{"compound": "Ba4ZnCd", "space_group": "Cmmm", "system": "-1.5% biaxial strain in the (001) plane", "method": "PET-OMat-S (machine-learned potential)", "lowest optical phonon at the zone centre (negative if imaginary) [cm⁻¹]": 41.14}
{"compound": "Cs3PS3", "space_group": "R3m", "method": "DD-r2SCANH", "calculated smallest direct gap [eV]": 4.349}
{"compound": "CS14", "space_group": "R-3m", "system": "at 6 GPa", "method": "HSE06+D3", "lattice constant a [Å]": 9.884, "lattice constant c [Å]": 10.69, "density [g/cm³]": 2.539, "mean distance to the nearest neighbour [Å]": 1.925, "shortest distance from S to its first shell of neighbours [Å]": 1.538, "longest distance from S to its first shell of neighbours [Å]": 2.021, "expt.": "CS14 (R-3m) at ambient pressure: a = 10.668, c = 11.551 Å (diffraction)"}
{"compound": "Ba4CaSe5", "space_group": "R-3m", "system": "on the lattice of Ba4CaTe5", "method": "MACE-MPA-0 (machine-learned potential)", "remark": "without LO-TO splitting", "highest zone-center phonon [cm-1]": 167}
{"compound": "C3S (Ca3SiO5)", "space_group": "P-43m", "system": "on the lattice of Ca3GeO5", "method": "r2SCAN+rVV10", "calculated smallest direct gap [eV]": 3.754}
{"compound": "Ag2CdZn3Ga2S8", "space_group": "P1", "method": "r2SCAN", "formation energy [eV/atom]": -0.80}
{"compound": "HfTi2N2", "space_group": "Immm", "method": "PBEsol", "density of states within about 0.2 eV of the Fermi level [states/eV per atom]": 0.385, "shear modulus (Hill average) [GPa]": 141.8, "Young's modulus (Hill average) [GPa]": 348.4, "Drude plasma energy (mean over directions) [eV]": 4.023, "resistivity times mean free path, ρλ (mean over directions) [10⁻¹⁶ Ω m²]": 14.18, "Poisson's ratio (Hill average)": 0.229}
{"compound": "CaCo2SiSb", "space_group": "I4mm", "system": "-1.2% biaxial strain in the (001) plane", "method": "rMS-RPBEl", "density of states within about 0.2 eV of the Fermi level [states/eV per atom]": 0.425}